First-principles data

| crystal | symmetry | case | method | remark | result | experiment |
|---|---|---|---|---|---|---|
| Ni2AgCu5 | C2/m | +1% biaxial strain in the (010) plane | PBEsol | - | largest spin moment on one atom 0.052 μB; mean in-plane stress, positive in tension 2.759 GPa | - |
| Ni4B | R-3m | - | LDA | - | largest spin moment on one atom 0.213 μB | - |
| Ta-Mn-Ir compound TaMnIr6 | P4/mmm, no. 123 | UUD spin structure | r²SCAN | - | largest spin moment on one atom 3.669 μB | - |
| AgNi2VS4 | P-42m | - | HSE06 | - | largest spin moment on one atom 0.920 μB | - |
| CdCo3O4 (cadmium cobalt oxide) | R-3m, no. 166 | - | PBEsol+SOC | - | largest spin moment on one atom 2.384 μB; largest orbital moment on one atom, in size 0.188 μB | - |
| molybdenum tetrabromide | C2/m, no. 12 | uniaxial strain ε = -0.8% along [001] | optPBE-vdW | - | largest spin moment on one atom 0.753 μB | - |
| thallium manganese fluoride | Pm-3m, no. 221 | uniaxial strain ε = -2% along [001] | LDA+U | - | largest spin moment on one atom 4.511 μB | unstrained TlMnF3 (Pm-3m): ordered moment 4.9 μB (for Mn, neutron powder diffraction) |
| C14H22CuN4 | P-1, no. 2 | under 1 GPa pressure | SOGGA11 | - | largest spin moment on one atom 0.563 μB | - |
| Cr3NbZr2N6 (chromium niobium zirconium nitride) | P3m1, no. 156 | lattice fixed to that of Cr3NbTi2N6 | HSE06 | - | largest spin moment on one atom 2.640 μB | - |
| BaOsF6 (barium osmium fluoride) | R-3m, no. 166 | under 2.5 GPa pressure | LDA | - | largest spin moment on one atom 1.530 μB | - |
| C7H7Cl2CuN7 | P-1, no. 2 | under 3 GPa pressure | LDA | - | largest spin moment on one atom 0.475 μB | - |
| Na3Mn2BiO6 (sodium manganese bismuth oxide) | C2/m, no. 12 | - | PBEsol+SOC | - | largest spin moment on one atom 3.483 μB; largest orbital moment on one atom, in size 0.000 μB | - |
| BCrO4 | I-4, no. 82 | - | BLYP | - | largest spin moment on one atom 0.944 μB | - |
| NiO6Sr2Te | Immm, no. 71 | 120-degree spiral spin configuration | HSE06 | - | largest spin moment on one atom 1.717 μB; energy relative to the parallel start -35.19 meV per Ni atom | - |
| CuMn2InS4 (copper manganese indium sulfide) | I-42m, no. 121 | - | MS-PBEl | - | largest spin moment on one atom 4.312 μB | - |
| Ba2UCoS6 (barium uranium cobalt sulfide) | Fm-3m, no. 225 | - | MGGAC | - | largest spin moment on one atom 1.208 μB | - |
| neptunium trihydride | P-3m1, no. 164 | biaxially strained by +3.6% in the (0001) plane, cell otherwise fixed | PBEsol | doubtful: the result may have an error that comes from the set-up or the analysis | largest spin moment on one atom 2.862 μB | - |
| Ba2NiWO6 | Fm-3m | - | LDA+U | - | largest spin moment on one atom 1.784 μB | ordered moment 2.3 μB (perovskite, for Ni, neutron diffraction) |
| potassium pentafluoromanganate(III) | P4/mmm, no. 123 | - | rSCAN | not the ground state | largest spin moment on one atom 3.724 μB | - |
| CmS2 | P21/m | - | HISS | - | largest spin moment on one atom 6.768 μB | - |
| Cr3GaTiSe8 (chromium gallium titanium selenide) | R3m, no. 160 | parallel spin alignment | M06-SX | - | largest spin moment on one atom 3.257 μB | - |
| Au3C6KN6Ni | P312, no. 149 | - | HSE06 | - | largest spin moment on one atom 1.721 μB | - |
| Mn2Ga2S5 (manganese gallium sulfide) | P-3m1, no. 164 | ferromagnetic | HSE06 | - | largest spin moment on one atom 4.507 μB | - |
| BaCrF6 (barium chromium fluoride) | R-3m, no. 166 | ferromagnetic (10-10) planes stacked antiferromagnetically | HSE06 | - | largest spin moment on one atom 1.933 μB | - |
| BrCo2Na5S4 | I4mm, no. 107 | - | r²SCAN | - | largest spin moment on one atom 2.207 μB | - |
| EuPt5 | P6/mmm | - | PBEsol+SOC | - | largest spin moment on one atom 6.340 μB; largest orbital moment on one atom, in size 0.742 μB | - |
| Ca2V3O8 (calcium vanadium oxide) | C2/m, no. 12 | - | HSE06 | - | largest spin moment on one atom 0.851 μB | - |
| orthorhombic bismuth ferrite | - | - | mBEEF | not the ground state | largest spin moment on one atom 4.155 μB | BiFeO3 (rhombohedrally distorted perovskite, R3c): ordered moment 4.11 μB (single crystal, for Fe) |
| CuV2O6 | Amm2 | - | PBEsol+SOC | - | largest spin moment on one atom 0.588 μB; largest orbital moment on one atom, in size 0.117 μB | CuV2O6 (triclinic, P-1): ordered moment 0.7 μB (for Cu, 0 K, powder neutron diffraction with NMR extrapolation) |
| Ti-Ta-Fe compound TiTa4Fe5 | P4/mmm, no. 123 | - | PBEsol | - | largest spin moment on one atom 1.130 μB | - |
| Ca2CoWO6 | P21/c | spins alternating (001) planes | SOGGA | - | largest spin moment on one atom 2.549 μB | - |
| InCdTiCl6 (indium cadmium titanium chloride) | P312, no. 149 | - | HSE06 | - | largest spin moment on one atom 0.889 μB | - |